First-principles data

Task: estimate the DFT-r2SCAN result for BaSi2B2O8 (Pnma, No. 62).
Answer: net magnetization 0.00 Bohr magnetons per atom

Q: What does DFT-r2SCAN give for InSb (indium antimonide)?
A: The net magnetization is 0.00 Bohr magnetons per atom.

Q: What does DFT-r2SCAN give for Y2Co7B3 (P6/mmm)?
A: The net magnetization is 0.47 Bohr magnetons per atom.
In experiments on Y2Co7B3 (P6/mmm), the saturation moment per atom is 0.1767 μB (polycrystal, 4.2 K, magnetisation to 9 T).

Q: What does optB86b-vdW give for GaSI (Pca21, No. 29)?
A: The net magnetization is 0.00 Bohr magnetons per atom.

Task: estimate the DFT-r2SCAN result for Ni4Zn (I4/m, No. 87).
Answer: net magnetization 0.43 Bohr magnetons per atom

Task: estimate the DFT-r2SCAN result for Ti3PbC2 (P63/mmc).
Answer: net magnetization 0.00 Bohr magnetons per atom

Task: estimate the r2SCAN+U result for V2O3 (vanadium sesquioxide) (C2/c, No. 15) (remark: the magnetic order is undecided).
Answer: net magnetization 0.00 Bohr magnetons per atom

Task: estimate the DFT-r2SCAN result for NaMgRhH6 (P-31c, No. 163).
Answer: net magnetization 0.00 Bohr magnetons per atom

Task: estimate the DFT-r2SCAN result for SrNi2Ge2 (I4/mmm, No. 139).
Answer: net magnetization 0.00 Bohr magnetons per atom

Task: estimate the DFT-r2SCAN result for rutile (titanium dioxide).
Answer: net magnetization 0.00 Bohr magnetons per atom

Task: estimate the r2SCAN+rVV10 result for Cd2MnTe3 (I-4m2, No. 119).
Answer: net magnetization 0.00 Bohr magnetons per atom

Q: What does r2SCAN+rVV10 give for Ag2FeSnSe4 (Pmn21, No. 31)?
A: The net magnetization is 0.00 Bohr magnetons per atom.

Task: estimate the rev-vdW-DF2 result for TlPbSe2 (R-3m, No. 166).
Answer: net magnetization 0.00 Bohr magnetons per atom

Q: What does r2SCAN+U give for LuV2O6 (P-1)?
A: The net magnetization is 0.00 Bohr magnetons per atom.

Task: estimate the r2SCAN+U result for copper molybdate-III (P-1, No. 2).
Answer: net magnetization 0.00 Bohr magnetons per atom

Task: estimate the DFT-r2SCAN result for Ti2MoAu (P4/mmm, No. 123).
Answer: net magnetization 0.00 Bohr magnetons per atom